DFT results

Within PBE, ZrNb5N6 [R32] (at a pressure of 6 GPa) is found to have a density of states within about 0.4 eV of the Fermi level of 0.292 states/eV per atom. Within r2SCAN, Be5Sc [P6/mmm] is found to have a density of states within about 0.2 eV of the Fermi level of 0.230 states/eV per atom. Within HSE06@PBE, Ag2TaNbO6 [R3] (under biaxial strain of +4.5% in the (0001) plane) is found to have a theoretical band gap of 3.5 eV. Ir2PtNiAl4 [Pm] was studied in PET-OMat-S (machine-learned potential), where its lowest optical phonon at the zone centre (negative if imaginary) equals 77.48 cm⁻¹. B2 MgAu [Pm-3m] was studied in LAK, where its volume equals 18 Å³ per atom. In the lab, MgAu (Pm-3m) shows a volume of 17.48 Å³/atom (diffraction). Zn2SSe [R3m] was studied in PBE+D3(BJ), where its volume equals 21 Å³ per atom. CoNi3GeSi3 [Pm] (+1% biaxial strain in the (010) plane) was studied in r2SCAN+rVV10, where its density of states within about 0.2 eV of the Fermi level equals 0.277 states/eV per atom. Within PBE+U, Cd2MnO4 [I4_1/acd] is found to have a lattice constant a of 5.217 Å and a lattice constant c of 24.41 Å. RbAlPBr [Cc] (biaxially strained by +1.5% in the (100) plane, cell otherwise fixed) was studied in vdW-DF-C09, where its mean electron effective mass equals 0.28 electron masses. Within PBE, AgCrSnS4 [P2/m] is found to have a largest spin moment on one atom of 3.167 μB. Within PBEsol, Na2PNO6 [Pm] is found to have a density of 2.235 g/cm³, a mean distance to the nearest neighbour of 1.560 Å, a lattice constant a of 3.290 Å, a lattice constant b of 5.511 Å, a lattice constant c of 7.679 Å and a β of the conventional cell of 94.02 °. BaAg4PSb [R3m] was studied in PET-MAD-S 1.6 (machine-learned potential), where its elastic constant C11 equals 97.23 GPa, its elastic constant C12 equals 54.81 GPa, its elastic constant C13 equals 30.39 GPa, its elastic constant C33 equals 85.96 GPa and its elastic constant C44 equals -26.59 GPa.